Simulation summary

Q: What does HSE06 give for Cs2SnCl4 in #41?
A: The calculated least direct gap is 3.54 eV.

Q: What does DD-RSH-CAM with spin-orbit coupling give for CuZnPS4 in #82?
A: The calculated band gap is 3.95 eV.

Task: estimate the PBEsol result for RbHTe in #160.
Answer: density 3.57 g/cm³

Q: What does r²SCAN+rVV10 give for Sr2Pd2In in C2/c?
A: The density is 6.62 g/cm³, the energy above competing phases is -38 meV/atom, the cohesive energy is 3.78 eV/atom and the states at Fermi level is 0.30 per eV per atom.

Task: estimate the r2SCAN result for CaLa3H8 in Pm-3m.
Answer: volume 14.7 Å³/atom

Task: estimate the r2SCAN result for tetragonal MnCuAs.
Answer: root-mean-square Fermi velocity 4.58 10⁵ m/s

Task: estimate the r2SCAN result for ordered K0.7Na0.3Cl in #166.
Answer: density 2.05 g/cm³, energy above competing phases 16 meV/atom and cohesive energy 3.29 eV/atom
As measured, K0.7Na0.3Cl (alloy, Fm-3m) has a density of 2.0217 g/cm³ (X-ray density from lattice constant).

Task: estimate the r2SCAN result for Li5Al3Si2P2 in #115 (temperature: 300, carriers: holes, doping: 19).
Answer: electronic permittivity, as AMSET was given it 9.5, static permittivity, as AMSET was given it 14.0, polar phonon's effective energy 50 meV and longitudinal modulus, as AMSET was given it 130 GPa

Task: estimate the r2SCAN result for YZnSnH in P3m1.
Answer: density 6.33 g/cm³, energy above competing phases 67 meV/atom and cohesive energy 3.32 eV/atom

Q: What does r2SCAN give for La2W3O12 in Pbcn (remark: without LO-TO splitting)?
A: The highest zone-center phonon is 1001 cm-1.
Measurements on La2W3O12 (alpha, modulated scheelite-type, C2/c) find a highest zone-centre phonon of 950 cm⁻¹ (powder, 300 K, Raman scattering).

Task: estimate the HSE06 result for Zn2ScSbO6 in #146.
Answer: magnetic moment 0.00 μB/atom

Q: What does PBEsol, harmonic give for LaNi2H5 in Cmm2 (element: H)?
A: The root-mean-square displacement of H along one axis at 298 K by PBEsol is 0.150 Å.

Q: What does r2SCAN give for CaYb2Ga2H2 in I4/mmm?
A: The density is 6.81 g/cm³, the cohesive energy is 2.98 eV/atom and the states at Fermi level is 0.644 per eV per atom.

Q: What does r2SCAN give for Li2YInO4 in #44?
A: The formation energy is -2.52 eV/atom.

Q: What does PBE give for Ca2Cd3 in P4/mbm (wavelength: 633, thickness: 10)?
A: The least plasma energy over polarisations is 4.94 eV, the reflectance at 633 nm is 69 %, the plasmonic quality −ε1/ε2 at 633 nm is 1.13, the lightness L* is 84, the redness a* is 5 and the yellowness b* is 3.

Task: estimate the r²SCAN+rVV10 result for IOCl in P21.
Answer: density 4.17 g/cm³, energy above competing phases 109 meV/atom and cohesive energy 2.06 eV/atom

Q: What does r2SCAN give for CaYAgS3 in #160?
A: The formation energy is -1.83 eV/atom.

Task: estimate the HSE06 result for K2TeSe2 in #59.
Answer: calculated band gap 1.59 eV

Task: estimate the r²SCAN+rVV10, averaged at 300 K result for Tl2PtSiSe4 in #140.
Answer: mean hole mass 0.456 mₑ

Q: What does r²SCAN+rVV10, from the optical spectrum give for NaCu2S2 in #58?
A: The plasma energy of the free electrons is 3.46 eV.

Task: estimate the anisotropic Eliashberg theory in r²SCAN result for YNb7Zn2 in P4/mmm.
Answer: superconducting temperature by anisotropic Eliashberg theory in r2SCAN 16.1 K

Q: What does r2SCAN give for CeNiN in #131?
A: The volume is 15.5 Å³/atom.

Task: estimate the r²SCAN+rVV10 with independent particles and HSE06's gap result for SiTe in #36.
Answer: electronic permittivity by independent particles 10.66, spread of the onset of absorption between polarisations 0.43 eV, limiting solar efficiency of a film 30 nm thick 10.3 % and absorption coefficient at 589 nm 15.30 per μm

Q: What does PBEsol, at 300 K with vibrations give for Re3C in P63/mmc?
A: The volume at 300 K with vibrations by PBEsol is 12.37 Å³ per atom.